DFT results

Task: estimate the HSE06+D3 result for C9H3Cl2NO2S (C2/c) (at p = 3 GPa).
Answer: mean atomic volume 11.4 A^3/atom
Experimentally, C9H3Cl2NO2S (C2/c) at ambient pressure has a volume of 13.11 Å³/atom (120 K, diffraction).